compound & symmetry & case & expt. & functional & remark & result \\
\hline
PtMn$_3$ & #221 & keeping the PtNi$_3$ lattice & - & MACE-MPA-0 (machine-learned potential) & - & longitudinal acoustic velocity (polycrystalline average) 5.138 km s⁻¹; v$_t$ (polycrystal) 3.081 km s⁻¹; Debye temperature Θ$_D$ from the average sound velocity 440.6 K \\
cinnabar-type HgTe & - & - & HgTe (zincblende, F-43m): band gap = 0.0 eV (298 K, zero-gap, direct) & r2SCAN & - & calculated smallest direct gap 1.055 eV \\
TaNbAs$_2$O$_{10}$ & #6 & - & - & r2SCAN & - & average As-site bond length (5 nearest neighbors) 1.836 angstrom \\
KF & #225 & - & band gap = 10.7 eV (rocksalt) & HSEsol+SOC & - & calculated band gap 8.18 eV \\
Zr$_2$N$_2$S & #194 & - & - & PBEsol & - & wavenumber of the lowest-lying optical phonon at the Brillouin zone centre (negative if imaginary) 73.59 1/cm; average high-frequency dielectric constant 9.750; direction-averaged n(0) 3.123 \\
CuH & #186 & under biaxial strain of -2% in the (10-10) plane & - & PBE & - & wavenumber of the lowest-lying optical phonon at the Brillouin zone centre (negative if imaginary) 95.39 1/cm \\
RhCuAl$_4$ & #97 & +3.6% strain along the [001] axis, no transverse cell relaxation & - & revPBE & doubtful & DOS within ~0.2 eV of E$_F$ 0.386 states/eV per atom \\
LaYGeI$_2$ & - & sheet, both in-plane lattice constants changed by -1.5% & - & HSE06@PBE & - & calculated band gap 0.61 eV \\
TaNb$_3$C$_4$ & #187 & - & - & MACE-MPA-0 (machine-learned potential) & - & B$_0$ 307 GPa \\
chalcopyrite AgInSe$_2$ & - & ε$_{biax}$ = +2% in the (001) plane, all other strains zero & unstrained AgInSe2 (I-42d): highest zone-centre phonon = 219 cm⁻¹ (single crystal, polarised far-infrared reflectivity at room temperature) & PBEsol & without LO-TO splitting & ω$_{max}$(Γ) 191 1/cm \\
GeSnO$_4$ & #65 & - & - & HSE06 & - & calculated smallest direct gap 2.782 eV \\
AuInSn & #38 & +2% strain along the [001] axis, no transverse cell relaxation & - & LDA & - & DOS within ~0.4 eV of E$_F$ 0.401 states/eV per atom \\
AlB3N2Sb2 & P3m1 & - & - & PBE & - & DOS within ~0.2 eV of E$_F$ 0.149 states/eV per atom \\
Sn$_4$SSe$_7$ & #5 & - & - & PBE & - & directionally averaged hole effective mass (harmonic mean) 0.561 m_0 \\
HfZr3O8 & Amm2 & - & - & PBEsol & - & cell volume per atom 11.0 Å3/atom \\
Al$_2$SeS & #187 & - & - & PET-MAD-S 1.6+D3(BJ) (machine-learned potential) & without LO-TO splitting & ω$_{max}$(Γ) 464 1/cm \\